TaMo<sub>2</sub> (Cmcm) by SevenNet-0 (machine-learned potential) (remark: without LO-TO splitting) → highest-frequency Γ mode without LO–TO splitting 180 cm-1
HfPdGe<sub>2</sub> (P4/mmm) by HISS → density of states N(E) averaged over approximately E<sub>F</sub> ± 0.2 eV 0.412 states/eV per atom, Fermi-surface average of v<sub>F</sub> 6.491 10⁵ m/s
Ca<sub>2</sub>Au (I4/mmm) by optB88-vdW → softest optical mode frequency at q = 0 (negative if unstable) 118.1 cm-1
KLiSe (P-6m2) by DFT-PBEsol → θ<sub>D</sub>^el 270.9 K
Hg<sub>3</sub>ZnTe<sub>4</sub> (I-42m) by PET-MAD-S 1.6 (machine-learned potential) (remark: without LO-TO splitting) → highest-frequency Γ mode without LO–TO splitting 172 cm-1
ilmenite-type calcium stannate, ε<sub>biax</sub> = -1% in the (0001) plane by DFT-r2SCAN → mean atomic volume 13 A^3/atom; vs experiment: unstrained CaSnO3 (R-3): volume = 13.29 Å³/atom (diffraction)
K<sub>3</sub>Ag<sub>2</sub>AuCl<sub>6</sub> (C2/m) by DFT-PBEsol → mean atomic volume 37 A^3/atom
AuPdSn (P4/nmm) by r2SCAN+SOC → mean atomic volume 19 A^3/atom
CuNbVO6 (P1) by DFT-PBEsol → isotropic shear modulus μ (Hill approximation) 22.34 GPa, Young's modulus (Voigt–Reuss–Hill average) 53.56 GPa, largest normal-mode wavenumber at the simulation cell's Brillouin-zone center 922.0 cm-1, maximum atom-resolved spin moment 0.574 μ_B, ν<sub>H</sub> 0.199, polycrystalline longitudinal elastic wave velocity v<sub>l</sub> 3.754 km s⁻¹
Ga<sub>3</sub>AlP<sub>3</sub>N (Pmm2) by OFR2 → mean atomic volume 17 A^3/atom
Bi2Te5 (C2/m) by DFT (LDA) (remark: without LO-TO splitting) → highest-frequency Γ mode without LO–TO splitting 135 cm-1
NiCuTe (F-43m), ε<sub>biax</sub> = -3% in the (001) plane by DFT-r2SCAN → mean atomic volume 16 A^3/atom
Pd<sub>5</sub>Ag<sub>3</sub> (Cmmm), +0.8% axial strain in the [010] direction by SCAN → density of states N(E) averaged over approximately E<sub>F</sub> ± 0.2 eV 0.760 states/eV per atom
NaAgZnSiTe<sub>4</sub> (I-4) by DFT-r2SCAN → mean atomic volume 31 A^3/atom
BaMnCoP2 (I-4m2) by PET-OMat-S (machine-learned potential) → isotropic shear modulus μ (Hill approximation) 49.10 GPa, Young's modulus (Voigt–Reuss–Hill average) 122.1 GPa, elastic modulus C<sub>11</sub> 161.1 GPa, elastic modulus C<sub>12</sub> 46.52 GPa, elastic modulus C<sub>13</sub> 46.17 GPa, elastic modulus C<sub>33</sub> 120.8 GPa
Ga<sub>2</sub>AlB<sub>2</sub>Sb<sub>5</sub> (R3m) by DFT (LDA) → mean atomic volume 24 A^3/atom
NaBe<sub>4</sub>As<sub>3</sub> (R-3m) by mBEEF → electron band mass 0.35 m_e
MoCoRh<sub>5</sub>Ge (Pmmm) by DFT-PBEsol → enthalpy of formation -0.2 eV per atom
ScMo<sub>5</sub> (P4/mmm) by DFT-PBEsol → elastic modulus C<sub>33</sub> 301.4 GPa, elastic modulus C<sub>44</sub> 79.86 GPa, orientationally averaged unscreened plasma frequency 5.517 eV, ħω_p,ab 6.199 eV, Drude ħω_p (c-axis component) 3.803 eV, mean ρ<sub>0</sub> × λ over crystal directions 8.883 10⁻¹⁶ Ω m²
Cd4SSe3 (Pmmm) by DFT-r2SCAN (remark: without LO-TO splitting) → highest-frequency Γ mode without LO–TO splitting 210 cm-1
MgLi2SiTe4 (I-42m) by optB88-vdW (remark: without LO-TO splitting) → highest-frequency Γ mode without LO–TO splitting 377 cm-1
lanthanum copper oxysulfide (Cmme) by DFT-r2SCAN → enthalpy of formation -2.3 eV per atom
HfAg (P21/m), on the lattice of HfPd by DFT-PBEsol (remark: doubtful: it relaxed to a cell whose proportions differ from the given one's by over 8%) → density of states N(E) averaged over approximately E<sub>F</sub> ± 0.2 eV 0.951 states/eV per atom, Fermi-surface average of v<sub>F</sub> 2.707 10⁵ m/s, orientationally averaged unscreened plasma frequency 3.730 eV, mean ρ<sub>0</sub> × λ over crystal directions 13.19 10⁻¹⁶ Ω m²
IrPd<sub>3</sub>Al<sub>4</sub> (P4/mmm) by DFT-HSE06 → density of states N(E) averaged over approximately E<sub>F</sub> ± 0.2 eV 0.232 states/eV per atom
Mg<sub>2</sub>SnGeP<sub>4</sub> (I-4) by DFT-HSE06 (remark: doubtful: it includes the strain energy of another functional's geometry) → enthalpy of formation -0.4 eV per atom
BeCu<sub>2</sub>Cl<sub>4</sub> (I-42m) by DFT-PBEsol → bulk modulus K 33 GPa
PdMgSn (F-43m) by DFT-HSE06 (remark: without LO-TO splitting) → highest-frequency Γ mode without LO–TO splitting 226 cm-1
Li<sub>2</sub>AgAuSnS<sub>4</sub> (I222) by DFT-r2SCAN → electron band mass 0.28 m_e
Cs<sub>2</sub>K<sub>3</sub>NaH<sub>4</sub>Br<sub>2</sub> (Amm2) by WC (remark: doubtful: it includes the strain energy of another functional's geometry) → enthalpy of formation -0.7 eV per atom
Li<sub>2</sub>HgSiSe<sub>4</sub> (I-42m) by rev-vdW-DF2 → elastic modulus C<sub>33</sub> 42.26 GPa, elastic modulus C<sub>44</sub> 16.78 GPa, ν<sub>H</sub> 0.322, polycrystalline longitudinal elastic wave velocity v<sub>l</sub> 3.430 km s⁻¹, polycrystalline shear wave velocity 1.759 km s⁻¹, θ<sub>D</sub>^el 202.4 K
CrCo3Ni (Cm) by HSE12s (remark: doubtful: it relaxed to a cell whose proportions differ from the given one's by over 8%) → mean atomic volume 14 A^3/atom
PtPd<sub>2</sub>Ga (Fmmm) by r2SCAN+SOC → theoretical VBM–CBM gap 0.0 eV